compound	space group	method	volume [Å³/atom]	experiment
tetragonal NaBaNb2O6	P4/mmm	DFT (r2SCAN)	13.1	-
tetragonal Li2MgTiO4	I-4m2	DFT (r2SCAN)	8.9	-
orthorhombic Sc5Ru	Cmmm	DFT (r2SCAN)	21.4	-
orthorhombic LiHgI3	Cmc2_1	HSE06+D3	32.7	-
orthorhombic La5Ni6	Cmmm	DFT (r2SCAN)	21.8	-
HgSbP	P3m1	r2SCAN+rVV10	23.9	-
trigonal NiAsO3	P-31m	DFT (r2SCAN)	12.5	-
ilmenite-type ZnTiO3	R-3	r2SCAN+U+rVV10	10.2	-
rhombohedral MgHfBr6	R3	r2SCAN+U	31.7	-
LiRhHfO4	Imma	hybrid DFT (HSE06)	11.6	-
cubic Pt3Bi2S2	I2_13	r2SCAN+rVV10	21.5	volume 21.25 Å³/atom (diffraction)
rhombohedral Bi3InSe6	R3m	rev-vdW-DF2	28.1	-
Ba2Mg2Sb3	C2/m	r2SCAN+rVV10	34.0	-
trigonal TmAl2Ge2	P-3m1	DFT (r2SCAN)	20.2	-
orthorhombic SrPdAl4	Pmma	DFT (r2SCAN)	20.1	-
perovskite LuGaO3	-	hybrid DFT (HSE06)	10.7	-
rhombohedral Cu2SnBr6	R-3	hybrid DFT (HSE06)	31.5	-
monoclinic Y3Ti2N4	C2/m	DFT (r2SCAN)	14.1	-
trigonal Zr3C2N	P-3m1	DFT (r2SCAN)	12.8	-
tetragonal Ba10Bi4O3	I4/mmm	DFT (r2SCAN)	34.5	-
monoclinic Ba2Zn3F10	C2/m	DFT (r2SCAN)	13.6	-
orthorhombic Y3RuO7	C222_1	DFT (r2SCAN)	12.9	-
Mg3NiO4	R-3m	DFT (r2SCAN)	9.2	-
orthorhombic LaNi2Si	Cmcm	DFT (r2SCAN)	17.2	LaNi2Si (R-3m): volume 17.63 Å³/atom (293 K, diffraction)